Simulation summary

Within DFT-PBEsol, CeNa₂Se₄Y (space group No. 12) is found to have a highest spin magnetic moment among all atomic sites of 0.917 Bohr magnetons.

Li3Fe2F7 (space group C2/c) was studied in PBE+U, where its highest spin magnetic moment among all atomic sites equals 3.780 Bohr magnetons.

GdMn₃O₈Sr₂ (space group No. 123) was studied in PBE+U, where its highest spin magnetic moment among all atomic sites equals 6.850 Bohr magnetons.

Within PBE+D2, NiPS3 (space group C2/m) is found to have a highest spin magnetic moment among all atomic sites of 1.106 Bohr magnetons. As measured, it has an ordered moment of 1.05 μB (for Ni, by neutron diffraction).

MnO₃Sr (space group No. 20) (biaxial ε_∥ = -1.5%, (001) plane) was studied in DFT-PBE (remark: not the ground state), where its highest spin magnetic moment among all atomic sites equals 2.744 Bohr magnetons. Experiment gives MnO3Sr (C2221) an ordered moment of 2.27 μB (for Mn, at a low temperature, by neutron diffraction, on a powder).

O₄TaV (space group No. 14) (in the unit cell of TaNbO₄) was studied in DFT-PBEsol (remark: doubtful), where its highest spin magnetic moment among all atomic sites equals 1.728 Bohr magnetons.

Mg₃MnO₄ (space group No. 12) was studied in DFT-HSE06, where its highest spin magnetic moment among all atomic sites equals 4.211 Bohr magnetons.

Within DFT-PBE, Ba₃Mn₂S₈ (space group No. 166) (remark: not the ground state) is found to have a highest spin magnetic moment among all atomic sites of 1.881 Bohr magnetons.

Cr₃Hf₂N₅ (space group No. 139) was studied in DFT-PBEsol (remark: not the ground state; doubtful), where its highest spin magnetic moment among all atomic sites equals 2.054 Bohr magnetons.

Co4SnP10 (space group R3m) was studied in DFT-PBE, where its highest spin magnetic moment among all atomic sites equals 0.000 Bohr magnetons.

ZnFe2S4 (space group Fd-3m) was studied in DFT-PBEsol, where its highest spin magnetic moment among all atomic sites equals 0.941 Bohr magnetons.

A sheet of VTe2 (+2.25% uniaxial strain in its plane, at right angles to a shortest lattice vector, other dimensions held) was studied in DFT (LDA), where its highest spin magnetic moment among all atomic sites equals 0.644 Bohr magnetons.

NaBiRu2O6 (space group P4mm) was studied in DFT-PBE (remark: doubtful), where its highest spin magnetic moment among all atomic sites equals 0.162 Bohr magnetons.

FeGaO₆Sb₂ (space group No. 146) (biaxial ε_∥ = -1%, (0001) plane) was studied in DFT-PBE, where its highest spin magnetic moment among all atomic sites equals 4.113 Bohr magnetons.

Within PBE+U, Co₃Fe₃O₈ (space group No. 166) is found to have a highest spin magnetic moment among all atomic sites of 4.270 Bohr magnetons.

MgMnO₆Zr₂ (space group No. 146) was studied in DFT-r2SCAN, where its highest spin magnetic moment among all atomic sites equals 4.530 Bohr magnetons.

CrLiS₂ (space group No. 12) (uniaxial [001] strain of +1%) was studied in DFT-PBEsol, where its highest spin magnetic moment among all atomic sites equals 2.658 Bohr magnetons, its energy difference ΔE with respect to the unstrained lattice equals 0.385 meV/atom and its uniaxial stress σ (positive in tension) equals 0.957 GPa. As measured, unstrained CrLiS2 (P-3m1) has an ordered moment of 2.26 μB (powder, for Cr, neutron diffraction).

Sc2Co12P7 (space group P-6) was studied in DFT-PBE, where its highest spin magnetic moment among all atomic sites equals 0.750 Bohr magnetons.

An isolated sheet of AsMn₂PS₆ was studied in DFT-PBE, where its highest spin magnetic moment among all atomic sites equals 2.027 Bohr magnetons.

Within DFT-HSE06, tetragonal MoNiO₆Sr₂ (uniaxial [100] strain of +3%) is found to have a highest spin magnetic moment among all atomic sites of 1.730 Bohr magnetons. When unstrained MoNiO6Sr2 (I4/m) is measured, the ordered moment is 1.92 μB (for Ni, 2 K, neutron powder diffraction).

Cl₄CoLi₂ (space group No. 65) (-4.5% equibiaxial strain in (001), other strain components zero) was studied in DFT-PBEsol, where its highest spin magnetic moment among all atomic sites equals 2.432 Bohr magnetons. When unstrained Cl4CoLi2 (Cmmm) is measured, the ordered moment is 2.1 μB (for Co, 1.5 K, zero-field neutron powder diffraction).

spinel ZnCr2S4 (space group Fd-3m) (-1.5% uniaxial strain along [001]) was studied in DFT-PBE, where its highest spin magnetic moment among all atomic sites equals 2.676 Bohr magnetons, its energy difference ΔE with respect to the unstrained lattice equals 1.105 meV/atom and its uniaxial stress σ (positive in tension) equals -1.300 GPa.

Within DFT-r2SCAN, Ag2MnSnO4 (space group Pc) is found to have a highest spin magnetic moment among all atomic sites of 4.420 Bohr magnetons.

Hf3VO8 (space group Amm2) was studied in DFT-PBE, where its highest spin magnetic moment among all atomic sites equals 1.030 Bohr magnetons.

Within DFT-PBEsol, MnTe (space group No. 63) is found to have a highest spin magnetic moment among all atomic sites of 3.795 Bohr magnetons. Measurements on MnTe (NiAs type, P63/mmc) find an ordered moment of 5 μB (for Mn).

mullite-type Al₂Bi₂Fe₂O₉ was studied in DFT-r2SCAN, where its highest spin magnetic moment among all atomic sites equals 4.130 Bohr magnetons.

Within HSEsol, CoNi₃O₄ (space group No. 65) is found to have a highest spin magnetic moment among all atomic sites of 2.630 Bohr magnetons.

CoO₄SiZn (space group No. 74) (biaxial ε_∥ = +1%, (100) plane) was studied in DFT-PBEsol, where its highest spin magnetic moment among all atomic sites equals 2.493 Bohr magnetons, its energy difference ΔE with respect to the unstrained lattice equals 2.130 meV/atom and its mean in-plane stress (negative in compression) equals 3.583 GPa.

Within revPBE, Ag₂CeP₂ (space group No. 129) is found to have a highest spin magnetic moment among all atomic sites of 0.781 Bohr magnetons.

Within DFT-PBE, Hf4MnPb2 (space group I4/mcm) is found to have a highest spin magnetic moment among all atomic sites of 0.060 Bohr magnetons.

An isolated sheet of Bi₂MnTe₄ was studied in DFT-PBEsol, where its highest spin magnetic moment among all atomic sites equals 4.158 Bohr magnetons.

Within DFT (LDA), BrCrS (space group No. 59) is found to have a highest spin magnetic moment among all atomic sites of 2.663 Bohr magnetons. Measurements on it find an ordered moment of 3.09 μB (for Cr, at 1.8 K, by neutron diffraction, on a powder).